Computed values

compound & symmetry & system & theory & remark & result & experimental value \\
\hline
In2GaAlO6 & P-6m2 & (0001) plane strained biaxially by +3.6% & GW (G0W0 from PBE) & - & theoretical bandgap 2.97 eV & - \\
HfSi3O8 & R3m & - & revPBE & - & volume 20.4 Å3/atom & - \\
Ba2CuSe3 & P-6 & - & SevenNet-0 (machine-learned potential) & - & frequency of the lowest Γ-point optical mode (negative values denote imaginary frequencies) 50.92 cm⁻¹ & - \\
ordered PdGe0.5Si0.5 & P4/mmm & - & PBE & without LO-TO splitting & highest phonon wavenumber at q = 0 (without LO–TO splitting) 174 cm⁻¹ & - \\
TiTaC2 & R3m & - & LDA & - & electronic DOS in a window of about ±0.2 eV centered on the Fermi energy 0.356 states/eV per atom; Fermi velocity averaged over the Fermi surface 4.938 10⁵ m/s & - \\
Pt2AgZn & P4/mmm & - & PBEsol & doubtful & volumetric mass density 15.75 g/cm3 & - \\
Ba3WS6 & Fm-3m & at 4.5 GPa & PET-MAD-S 1.6 (machine-learned potential) & - & volume 27.0 Å3/atom & - \\
ordered Cd0.5Hg0.5Se & R3m & (0001) plane strained biaxially by -3% & PBE & - & theoretical bandgap 0.00 eV & - \\
BeSbSe3 & R-3 & - & PBE+D3(BJ) & - & volume 22.1 Å3/atom & - \\
NaLiClBr & R3m & uniaxially strained by -2.25% along [0001], zero transverse strain & PBE & - & frequency of the lowest Γ-point optical mode (negative values denote imaginary frequencies) 86.15 cm⁻¹; one-third of the trace of the high-frequency dielectric tensor 2.927; long-wavelength refractive index n_∞ averaged over polarisation directions 1.711; Δn (n_e − n_o) -0.012 & - \\
lithium indium telluride & P3m1 & (0001) plane strained biaxially by +1.5% & PET-MAD-S 1.6 (machine-learned potential) & - & energy difference ΔE with respect to the unstrained lattice 2.712 meV/atom; half-trace of the in-plane stress tensor (compression negative) 0.867 GPa & - \\
SiO2 & P1 & - & non-SCC DFTB (tight binding) & - & volume 16.2 Å3/atom & volume = 14.74 Å³/atom (diffraction) \\